Computed values

Ni2SbTe (space group No. 187) by r²SCAN -> ρ 8.60 g/cc, energy above the lowest-energy combination of other phases 42 meV/atom, crystal binding energy relative to isolated atoms 3.73 eV atom⁻¹, D(EF) 0.59 per eV per atom
MgNi14In4SbN4 (001) (space group No. 11) by RPBE -> O adsorption energy (RPBE) 0.16 eV, CO adsorption energy using the revised PBE functional of Hammer, Hansen and Nørskov -1.41 eV, ΔE(*O) − ΔE(*CO) (GGA-RPBE) 1.57 eV
Ta5Zn (110) (space group No. 123) by r²SCAN -> work function Φ 4.84 eV
La3Ru2Sn3 (space group No. 12) by r²SCAN -> ρ 7.76 g/cc, energy above the lowest-energy combination of other phases 21 meV/atom, crystal binding energy relative to isolated atoms 4.95 eV atom⁻¹, D(EF) 0.59 per eV per atom
TaW4 (space group No. 87) by OFR2 -> net spin moment 0.00 Bohr magnetons per atom
MgAu2HfO4 (space group Pbcn), N on O's site by r2SCAN, against HSE06's band edges -> ionisation energy of the defect's deepest level with respect to the closer band edge 0.36 eV, depth of the impurity acceptor level above the top of the valence band 0.36 eV
PoO(TeO3) (space group P212121) by r2SCAN+rVV10 -> net spin moment 0.00 Bohr magnetons per atom
MnFe3N4 (space group No. 115) by r²SCAN -> ρ 5.32 g/cc, crystal binding energy relative to isolated atoms 4.78 eV atom⁻¹, D(EF) 0.196 per eV per atom
Na2FeAlO4 (space group No. 20) by r2SCAN+U -> computed energy gap 3.61 eV
ZrRuB (space group No. 51) by r²SCAN -> bulk modulus B0 232 GPa
ScZr3O (space group Pm-3m) by r²SCAN -> elongation of the equilibrium crystal shape 1, flatness of the equilibrium crystal habit 1, fractional area of the dominant set of symmetry-equivalent faces on the Wulff polyhedron 49 %, mean surface energy of the equilibrium morphology 1.52 J/m2, formation energy at a particle size of 5 nm -0.920 eV atom⁻¹, Wulff shape sphericity Ψ 0.93
Ac5Ni6Rh4B10C5 (space group No. 139) by r²SCAN -> net spin moment 0.00 Bohr magnetons per atom
Nb16Co16GaGe15 (space group No. 217) by r²SCAN -> ρ 8.17 g/cc, energy above the lowest-energy combination of other phases 15 meV/atom, crystal binding energy relative to isolated atoms 5.46 eV atom⁻¹, D(EF) 0.30 per eV per atom
LaAcN2 (space group No. 8) by r2SCAN+rVV10 -> enthalpy of formation -1.47 eV atom⁻¹
Pb2O3 (space group No. 148) by r²SCAN -> average volume per atom 17.8 Å³ per atom [experimental value: Pb2O3 (P21/c): volume 15.28 Å³/atom (diffraction)]
α-Al2S3 by HSEsol -> enthalpy of formation -1.20 eV atom⁻¹ [experimental value: formation enthalpy -172.9 kcal/mol (298 K, combustion microbomb calorimetry)]
Ba2Ca3Si2N6 (110) (space group No. 15) by r²SCAN -> specific surface energy 0.92 J/m2
Cs6GaAl3As2Se6 (space group No. 4) by HSE06 -> computed energy gap 2.44 eV
Ta2Al2GeSi (001) (space group No. 38) by r²SCAN -> specific surface energy 1.43 J/m2
Li12Al13O26 (1-11) (space group No. 1) by r²SCAN -> specific surface energy 1.47 J/m2
Al2Te3 (space group C2/m) by r2SCAN+D4 -> bulk modulus B0 15 GPa
CaTi4Mo4Sn3B12 (space group No. 164) by PBEsol -> shear modulus G 98 GPa, Young's modulus E 235 GPa
WPtAg (space group No. 10) by r²SCAN -> net spin moment 0.00 Bohr magnetons per atom
wurtzite MnO (11-20) by r2SCAN+U -> specific surface energy 1.14 J/m2